In experiments on unstrained LaRh3B (Pm-3m), the volume is 15.42 Å³/atom (diffraction). MACE-MPA-0 (machine-learned potential) predicts that perovskite-type LaRh$_3$B (+0.75% strain applied along the [001] axis) has a volume of 15.7 A^3/atom.
rVV10 predicts that ZnIn$_2$P$_2$I$_2$ (#160) has a volume of 31.0 A^3/atom.
WC gives MgZnO$_2$ (#156) (ε$_{biax}$ = +2% in the (0001) plane) a volume of 12.0 A^3/atom.
Experiment gives unstrained SrTiO3 (Pm-3m) a volume of 11.91 Å³/atom (diffraction). LDA predicts that SrTiO$_3$ (#74) (ε$_{biax}$ = -2.4% in the (001) plane) has a volume of 11.1 A^3/atom.
PET-OMat-S (machine-learned potential) gives WMoN$_3$F$_3$ (#8) (ε$_{biax}$ = +1.2% in the (100) plane) a volume of 16.4 A^3/atom.
SevenNet-l3i5 (machine-learned potential) gives K$_2$OsCl$_5$Br (#107) a volume of 28.7 A^3/atom.
r2SCAN gives YScInN$_3$ (#44) a volume of 13.0 A^3/atom.
LDA predicts that 1T-HfSe$_2$ has a volume of 23.2 A^3/atom.
PBEsol gives CuLuF$_4$ (#65) (under 1 GPa pressure) a volume of 14.4 A^3/atom.
PBEsol predicts that CrCoCuPb (#216) has a volume of 14.4 A^3/atom.
SevenNet-l3i5 (machine-learned potential) gives AlTaN$_2$O (#12) (ε$_{biax}$ = +1.6% in the (001) plane) a volume of 12.3 A^3/atom.
PBEsol gives YScAlN$_3$ (#44) (+1.2% strain applied along the [001] axis) a volume of 11.5 A^3/atom.
As measured, TeO2 (P41212) has a volume of 14.66 Å³/atom (diffraction). r2SCAN+D3(BJ) gives paratellurite (TeO$_2$) a volume of 14.5 A^3/atom.
PET-MAD-S 1.6 (machine-learned potential) predicts that Sc$_6$GaN$_7$ (#71) (ε$_{biax}$ = +0.5% in the (100) plane) has a volume of 11.1 A^3/atom.
Experimentally, BiAsO4 (I41/a) has a volume of 12.58 Å³/atom (diffraction). PBE gives scheelite-type BiAsO$_4$ a volume of 13.2 A^3/atom.
As measured, unstrained TiAg (P4/mmm) has a volume of 17.17 Å³/atom (diffraction). PBEsol predicts that B11 TiAg (#129) (ε$_{biax}$ = +0.8% in the (110) plane) has a volume of 16.7 A^3/atom.
r2SCAN gives 3C-GeC (ε$_{biax}$ = +1% in the (001) plane) a volume of 12.1 A^3/atom.
PBE predicts that SnPbGe$_2$ (#160) has a volume of 31.9 A^3/atom.
PBE gives Sn2Ge5Si5 (P3m1) (+3% uniaxial strain along [11-20]) a volume of 24.7 A^3/atom.
PBE+D3(BJ) predicts that MoSSe (P63mc) has a volume of 18.4 A^3/atom.
GFN1-xTB (tight binding) predicts that Si$_5$Ge$_3$ (#215) (ε$_{biax}$ = -2.4% in the (111) plane) has a volume of 22.1 A^3/atom.
PBEsol gives MgZn$_2$Se$_3$ (#156) a volume of 23.6 A^3/atom.
Measurements on unstrained ZrO2 (Pca21) find a volume of 11.28 Å³/atom (diffraction). PBE gives ferroelectric orthorhombic ZrO$_2$ (ε$_{biax}$ = -1% in the (001) plane) a volume of 11.5 A^3/atom.
PBE predicts that eta-Cu$_2$In (#194) has a volume of 15.6 A^3/atom.
PBEsol predicts that Pd$_5$InAs (#123) (ε$_{biax}$ = -3% in the (001) plane) has a volume of 15.4 A^3/atom.
PBE+D3 gives antifluorite Mg$_2$Ge a volume of 21.2 A^3/atom.
PET-OMAD-S (machine-learned potential) gives RuAgO$_3$ (#227) (+0.5% strain applied along the [111] axis) a volume of 12.4 A^3/atom.
PBEsol predicts that Ta$_5$MoN$_6$ (#187) (ε$_{biax}$ = +1.2% in the (0001) plane) has a volume of 10.7 A^3/atom.
Experimentally, unstrained ZrCl3 (C2/m) has a volume of 40.84 Å³/atom (diffraction). PBE+D3(BJ) gives ZrCl3 (P63/mcm) (+2% biaxial strain in the (11-20) plane) a volume of 26.9 A^3/atom.
rigid-ion Morse (force field) gives SnGeO$_4$ (#88) a volume of 10.9 A^3/atom.
WC gives HfZrO$_4$ (#115) (ε$_{biax}$ = +1.5% in the (001) plane) a volume of 11.3 A^3/atom.
GFN1-xTB (tight binding) predicts that W4S7Se (Pm) (-1% uniaxial strain along [010]) has a volume of 17.1 A^3/atom.